DFT results

compound & space group & system & method & mean atomic volume [A^3/atom] & observed \\
\hline
ThCr2Si2-type LaNi₂As₂ & - & +1.5% (001) biaxial strain & PET-MAD-S 1.6 (machine-learned potential) & 17.5 & - \\
wurtzite magnesium sulphide & - & - & DFT-LDA & 22.3 & MgS (Fm-3m): volume 17.61 Å³/atom (diffraction) \\
Pd2AuZn3 & P4/mmm & +1% biaxial strain in the (001) plane & optB86b-vdW & 14.7 & - \\
V-Ru-Zn compound VRu₂Zn & P4/mmm, #123 & 12 GPa & HSE06 hybrid DFT & 12.6 & - \\
ordered Ti₂Mo₀.₅W₀.₅Al₃ & C2/m, #12 & +0.8% uniaxial deformation along [010] & DFT (PBEsol) & 15.4 & - \\
Pt2AuZn3 & P4/mmm & at 1.5 GPa & r²SCAN+D3(BJ)-ATM & 14.4 & - \\
ordered TaW₀.₅Mo₀.₅C₂ & Amm2, #38 & - & BEEF-vdW & 11.1 & - \\
molybdenum tetraboride & P6₃/mmc, #194 & - & SevenNet-l3i5 (machine-learned potential) & 8.3 & - \\
PtGaGe & F-43m & - & r2SCAN meta-GGA & 17.7 & - \\
aluminum niobium boride (AlNb₂B₆) & P6/mmm, #191 & - & BEEF-vdW & 9.0 & - \\
Zr-Ir-Cu-Al compound ZrIrCuAl & F-43m, #216 & - & HSE06 hybrid DFT & 15.5 & - \\
Co-Cu-Pd compound CoCuPd₈ & Cmmm, #65 & - & HSEsol & 14.0 & - \\
cuprous nitride & Pm-3m, #221 & +0.8% (110) biaxial strain & MS2 & 13.7 & unstrained Cu3N (Pm-3m): volume 13.87 Å³/atom (diffraction) \\
GeSi₂ & I-4m2, #119 & - & SCAN & 20.9 & - \\
Mo3Al & Cmcm & - & r2SCAN meta-GGA & 15.3 & - \\
ordered Rb₀.₂Cs₀.₆K₀.₂F & Cm, #8 & - & DFT (PBEsol) & 24.0 & - \\